Simulation summary

| crystal | space group | system | theory | remark | calculated smallest direct gap [eV] | measured |
|---|---|---|---|---|---|---|
| tetragonal hydrogen | I4/mmm, no. 139 | - | PBE0 | - | 12.01 | H2 (P63/mmc): band gap = 14.5 eV (vacuum-ultraviolet absorption) |
| strontiofluorite (strontium difluoride) | - | - | DFT-HSE06 | - | 8.923 | - |
| rhombohedral Al$_2$Ga$_3$P$_5$ | R3m, no. 160 | - | DFT-PBEsol | - | 1.784 | - |
| triclinic Sc$_3$LuLa$_4$O$_{12}$ | P$\bar{1}$, no. 2 | +2% uniaxial strain along [001], other dimensions held | DFT-r2SCAN | - | 4.365 | - |
| trigonal ZnMgTe$_2$ | P3m1, no. 156 | - | PBE0 | - | 2.758 | - |
| cubic barium metastannate | - | +3% biaxial strain in the (111) plane | DFT-r2SCAN | - | 1.292 | unstrained BaSnO3 (cubic perovskite, Pm-3m): smallest direct gap = 3.1 eV (single crystal, optical transmission) |
| orthorhombic dipotassium triselenide | Pnma, no. 62 | on the lattice of K2Te3 | DFT-PBEsol | - | 1.028 | - |
| wurtzite GaP | P63mc | +5.4% shear strain between [0001] and [11-20] | PBE0 | - | 2.790 | GaP (P63mc): band gap = 2.19 eV (nanostructure, film, 10 K, photoluminescence excitation) |
| W2MoO9 | Cmmm | +2% biaxial strain in the (010) plane | HSE06@PBE | - | 2.479 | - |
| monoclinic In$_4$N$_3$Cl$_3$ | Cm, no. 8 | +1% biaxial strain in the (001) plane | HSE06@PBE | doubtful: the step to a band edge, which was taken from another method's bands, may not hold here | 0.452 | - |
| rhombohedral Cd$_5$S$_2$SeTe$_2$ | R3m, no. 160 | -2.25% uniaxial strain along [0001], other dimensions held | DFT-PBEsol | doubtful: the gap is so narrow that the bands may be crossed or inverted | 0.055 | - |
| h-boron nitride | - | - | PBE0@PBE | - | 5.589 | BN (hexagonal (layered), P63/mmc): smallest direct gap = 6.42 eV (film, 300 K, photocurrent excitation spectroscopy) |
| B4 magnesium monoxide | - | +1% biaxial strain in the (10-10) plane | GW (G₀W₀@PBE) | - | 5.513 | unstrained MgO (Fm-3m): band gap = 7.8 eV |
| corundum-type gallium sesquioxide | - | -1.2% uniaxial strain along [0001] | HSE06@PBE | - | 4.141 | unstrained Ga2O3 (α (corundum), R-3c): smallest direct gap = 5.3 eV |
| orthorhombic aluminium thiophosphate | I222, no. 23 | - | GW (G₀W₀@PBE) | - | 4.380 | - |
| beta-Ge3N4 | P63/m | +1.5% uniaxial strain along [0001] | PBEsol0 | - | 4.167 | - |
| Na3YBr6 | Fm-3m | at 4 GPa | PBE0@PBE | - | 4.950 | - |
| In2GaAlAs4 | Cm, #8 | - | HSE06@PBE | - | 0.895 | - |
| chalcopyrite ZnSnP2 | I-42d | -1.5% uniaxial strain along [001] | PBE0@PBE | - | 2.303 | unstrained ZnSnP2 (chalcopyrite, I-42d): band gap = 1.6 eV |
| cotunnite (PbCl2) | Pnma | +1.2% biaxial strain in the (010) plane | HSE06@PBE | - | 4.958 | unstrained PbCl2 (orthorhombic, Pnma): band gap = 4.88 eV (298 K) |
| monoclinic NbTaO$_5$ | Pm, no. 6 | -2.25% uniaxial strain along [100] | PBE0 | - | 4.303 | - |
| LaHf2TaO8 | I-4 | on the lattice of LuHf2TaO8 | DFT-PBE | - | 4.072 | - |
| wurtzite zinc monosulfide | P6$_3$mc, no. 186 | - | DFT (LDA) | - | 2.123 | band gap = 3.91 eV (2H, 2 K, gap at Gamma) |
| orthorhombic SnHf$_2$GeO$_8$ | Cmmm, no. 65 | +1% biaxial strain in the (001) plane | HSE06@PBE | - | 3.741 | - |
| monoclinic ZrHf$_3$Se$_8$ | C2/m, no. 12 | - | HSE06@PBE | doubtful: the gap is so narrow that the bands may be crossed or inverted | 0.084 | - |
| tetragonal hafnium titanate | I$\bar{4}$m2, no. 119 | at 10 GPa | DFT (LDA) | - | 2.568 | - |
| monoclinic SnGe$_2$Si$_3$N$_8$ | C2, no. 5 | -2% biaxial strain in the (001) plane | DFT-PBEsol | - | 2.415 | - |
| rhombohedral GaBiO$_3$ | R3c, no. 161 | -2.25% biaxial strain in the (0001) plane | HSE06@PBE | - | 4.604 | - |
| Mg2HgS2Se | P3m1 | on the lattice of Cd2HgS2Se | HSE03 | - | 1.272 | - |
| In$_6$Te$_3$SeS$_2$ | - | two-dimensional structure | HSE06@PBE | - | 2.124 | - |
| trigonal hafnium(IV) oxide | P$\bar{3}$m1, no. 164 | +1.8% shear strain between [11-20] and [0001] | GW (G₀W₀@PBE) | - | 6.774 | unstrained HfO2 (phase not stated): smallest direct gap = 5.9 eV |
| tetragonal Hg$_2$BrI | I4mm, no. 107 | +3% biaxial strain in the (110) plane, other dimensions held | PBE0@PBE | doubtful: the k-points may have missed a band edge, or a crossing of bands | 3.827 | - |